Crystal, Symmetry, Case, observed, Method, Theoretical band gap [eV]
TiW2CN2, P3m1, -, -, r2SCAN+rVV10, 0.00
CsKH2, R3m, on the lattice of RbKH2, -, HSE, 3.68
SrMg2Ti2O7, #44, -, -, RS-DDH, 4.27
ordered Ga0.25Al0.75N, #215, ε_biax = -1.5% in the (111) plane, "Ga0.25Al0.75N (alloy, wurtzite, P63mc): band gap = 5.25 eV (film, 300 K, deep-UV photoluminescence)", B3LYP, 5.25
ZnGa2SiAs4, #121, ε_biax = +1% in the (100) plane, -, HSE, 1.51
Mg3Zn4O7, #160, -, -, r²SCAN, 1.76
ordered Sc0.5In0.25Al0.25N, #166, ε_biax = -0.75% in the (0001) plane, -, HSE, 2.54
MnCo2Ge, #225, pressure: 2.5 GPa, "MnCo2Ge (L21 Heusler, Fm-3m) at ambient pressure: band gap = 0 eV (metallic, no gap)", MS2, 0.00
ordered BaGa0.5Al0.5, #160, -, -, r2SCAN+D3(BJ), 0.00
diantimony trisulfide, #2, -, Sb2S3 (Pnma): band gap = 1.78 eV (direct), HSE06+D3(BJ), 2.35
double perovskite Sr2AlTaO6, Fm-3m, -, -, DD-RSH-CAM, 6.40
YLuH4, #123, 1/1 SL, -, AM05, 0.00
In3GaSe2S2, R3m, +1% biaxial strain in the (0001) plane, -, N12-SX, 1.39
ordered Hf0.5Ti0.5SiS4, #119, uniaxial strain ε = -2.25% along [100], -, PBE0, 2.57
NiAg4Cu2, I4/mmm, -, -, HSE, 0.00
ordered Ba0.8Ca0.2Te, #166, -, -, sX-LDA, 1.88